Q: What does PBE+U give for tetragonal Li2CoHfF8 [I-4]?
A: The formation energy per atom is -3.40 eV/atom.

Task: estimate the WC result for tetragonal ZrNbO4 [P-4m2] (remark: doubtful: it includes the strain energy of another functional's geometry).
Answer: formation energy per atom -3.01 eV/atom

Q: What does PBEsol give for La-123 (Ba2LaCu3O7)?
A: The formation energy per atom is -1.92 eV/atom.

Task: estimate the AM05 result for orthorhombic GaAl2BN4 [Ama2] (remark: doubtful: it includes the strain energy of another functional's geometry).
Answer: formation energy per atom -1.12 eV/atom

Task: estimate the PW91 result for Li2NbOsO6 [R3] (remark: doubtful: it includes the strain energy of another functional's geometry).
Answer: formation energy per atom -1.99 eV/atom

Experiment gives PbTiO3 (P4mm) a formation enthalpy of -1191 kJ/mol (single crystal, 298 K, Knudsen effusion mass spectrometry with DSC heat capacities).
Task: estimate the TPSS result for cubic perovskite PbTiO3.
Answer: formation energy per atom -2.36 eV/atom

Q: What does PBE give for tetragonal SnAs2Se4 [I-4m2]?
A: The formation energy per atom is -0.05 eV/atom.

Q: What does r2SCAN give for rhombohedral ZrSiC2 [R3m]?
A: The formation energy per atom is -0.11 eV/atom.

Task: estimate the r2SCAN+D3(BJ) result for CsGeI2Br [P4/mmm].
Answer: formation energy per atom -1.22 eV/atom

Task: estimate the r2SCAN result for tetragonal ordered Hf0.5Zr0.5O2 [P-4m2] (remark: doubtful: it includes the strain energy of another functional's geometry).
Answer: formation energy per atom -3.83 eV/atom

Task: estimate the PET-OMat-S+D3(BJ) (machine-learned potential) result for trigonal CdBe3S4 [P3m1].
Answer: formation energy per atom -0.92 eV/atom

Task: estimate the PET-OMat-S (machine-learned potential) result for orthorhombic BaSb2 [Cmmm].
Answer: formation energy per atom -0.63 eV/atom

Q: What does PBE give for orthorhombic ScPb2TaO6 [Amm2] (remark: doubtful: it includes the strain energy of another functional's geometry)?
A: The formation energy per atom is -2.39 eV/atom.

Q: What does r2SCAN+rVV10 give for monoclinic AuAgSn3 [C2] (remark: doubtful: it includes the strain energy of another functional's geometry)?
A: The formation energy per atom is 0.01 eV/atom.

Task: estimate the WC result for LiCdH2 [P4/mmm] (remark: doubtful: it includes the strain energy of another functional's geometry).
Answer: formation energy per atom 0.05 eV/atom

As measured, Ta5Si3 (tetragonal, I4/mcm) has a formation enthalpy of -334.7 kJ/mol, or -0.4336 eV/atom (298 K).
Q: What does PBE give for Mn5Si3-type Ta5Si3?
A: The formation energy per atom is -0.50 eV/atom.